Task: estimate the r2SCAN result for Ga2STe2 in Imm2 (+1.5% (100) biaxial strain).
Answer: volume per atom 30.0 Å^3/atom

Task: estimate the HISS result for AlN2Nb3 in P6_3/mmc (-3% (0001) biaxial strain).
Answer: volume per atom 12.6 Å^3/atom

Task: estimate the r2SCAN result for Ag3Ta2 in I4/mmm.
Answer: volume per atom 17.3 Å^3/atom

Task: estimate the PET-OMAD-S (machine-learned potential) result for AlAsIn4Sb4 in R3m.
Answer: volume per atom 32.1 Å^3/atom

Q: What does PET-OMAD-S (machine-learned potential) give for HgPb2Te4Zn in P2/m (4.5 GPa)?
A: The volume per atom is 26.7 Å^3/atom.

Task: estimate the r²SCAN+rVV10 result for La2Cu2ZnCd in P-3m1.
Answer: volume per atom 22.3 Å^3/atom

Task: estimate the r2SCAN result for orthorhombic AlKO2 (+1.6% (001) biaxial strain).
Answer: volume per atom 14.5 Å^3/atom
When unstrained AlKO2 (Pbca) is measured, the volume is 14.35 Å³/atom (300 K, diffraction).

Task: estimate the PET-OMAD-S (machine-learned potential) result for AuBa2Ca in Pmmn (-1.6% (100) biaxial strain).
Answer: volume per atom 41.5 Å^3/atom

Q: What does HSE06 give for O7Y5 in C2/m (+4.5% strain applied along the [010] axis)?
A: The volume per atom is 13.9 Å^3/atom.

Task: estimate the r2SCAN result for MnFe4Al3 in P4/mmm (remark: doubtful: it relaxed to a cell whose proportions differ from the given one's by over 8%).
Answer: volume per atom 12.7 Å^3/atom

Q: What does EAM (force field) give for Ag8Cu in C2/m?
A: The volume per atom is 16.5 Å^3/atom.

Task: estimate the EAM (force field) result for Ta2Ti3 in C2/m.
Answer: volume per atom 17.9 Å^3/atom

Task: estimate the MEAM (force field) result for B19 TiPt in Pmma (+1.5% uniaxial strain along [010]).
Answer: volume per atom 15.9 Å^3/atom
In experiments on unstrained TiPt (Pm-3m), the volume is 16.26 Å³/atom (diffraction).

Q: What does r2SCAN give for HfO6Pb2Sn in P4/mmm?
A: The volume per atom is 13.8 Å^3/atom.

Task: estimate the PBEsol result for Co4EuSb3 in P4/mmm.
Answer: volume per atom 17.7 Å^3/atom

Q: What does PBEsol give for Cr3Mn2Mo2Ru in Pmmm (remark: doubtful)?
A: The volume per atom is 12.7 Å^3/atom.